Task: estimate the PBEsol result for Sn₂Ge₂SeTe₃ in Cmmm.
Answer: volume per atom 27.3 Å^3/atom

Task: estimate the PET-OMat-S (machine-learned potential) result for Ni₃AuCu₂ in P6/mmm.
Answer: volume per atom 14.3 Å^3/atom

Q: What does r²SCAN+D3(BJ) give for sodium hydroselenide in C2/m?
A: The volume per atom is 22.8 Å^3/atom.

Experimentally, FeBr2 (P-3m1) has a volume of 25.63 Å³/atom (293 K, diffraction).
Q: What does LDA give for CdI2-type iron dibromide in P-3m1 (FM configuration)?
A: The volume per atom is 22.4 Å^3/atom.

Q: What does PBEsol give for Ru5Ni2Ge4 in P3m1?
A: The volume per atom is 13.7 Å^3/atom.

Q: What does mBEEF give for K₂TlInSb₂ in Cm?
A: The volume per atom is 37.5 Å^3/atom.

Q: What does r2SCAN give for MgAu₂GeSe₄ in I-42m?
A: The volume per atom is 25.5 Å^3/atom.

Task: estimate the r2SCAN result for Sc₅Pt₄Li in P4/mmm.
Answer: volume per atom 18.3 Å^3/atom

Q: What does rev-vdW-DF2 give for ZrMoSnSe6 in P3m1?
A: The volume per atom is 23.7 Å^3/atom.

Q: What does SevenNet-l3i5 (machine-learned potential) give for Zr₂Mo₃Ni in R-3m?
A: The volume per atom is 17.5 Å^3/atom.

Q: What does HSE06 give for LuAgS₂ in I4₁md (under an applied pressure of 6 GPa)?
A: The volume per atom is 19.7 Å^3/atom.

Task: estimate the rev-vdW-DF2 result for Mo₃SSe₅ in Cm ((001) in-plane biaxial strain of -1.5%).
Answer: volume per atom 19.6 Å^3/atom